Calculated properties

| Formula | Symmetry | System | Theory | Net magnetic moment [μB/atom] | experiment |
|---|---|---|---|---|---|
| iron tetranitride | P-1 | - | DFT-PBEsol | 0.02 | - |
| L12 MnNi3 | - | - | DFT-PBEsol | 1.13 | saturation moment per atom 1.1 μB (Cu3Au type, 0 K, ordered) |
| Cu2 O4 Si1 | I-42d | -0.8% isotropic strain within the (001) plane | hybrid DFT (HSE06) | 0.29 | - |
| TiCo2Ge | Fm-3m | on the lattice of TiCo2Si | WC | 0.50 | unstrained TiCo2Ge (Fm-3m): saturation moment per atom 0.5 μB (low temperature compared to Tc, SQUID magnetometry) |
| As2 Cr1 Hf1 | P-3m1 | biaxially strained by +2% in the (0001) plane, cell otherwise fixed | HSEsol | 0.00 | - |
| Au1 Li1 Ni6 Pt4 | I4/mmm | keeping the Pt4Pd6LiAu lattice | HSE12s | 0.62 | - |
| MnPd5P | P4/mmm | - | hybrid DFT (HSE06) | 0.68 | saturation moment per atom 0.5714 μB (anti-CeCoIn5-type tetragonal, powder, 2 K, isothermal magnetization) |
| CrMn2Ga | Fm-3m | -1.2% biaxial strain in the (001) plane | DFT (LDA) | 0.88 | - |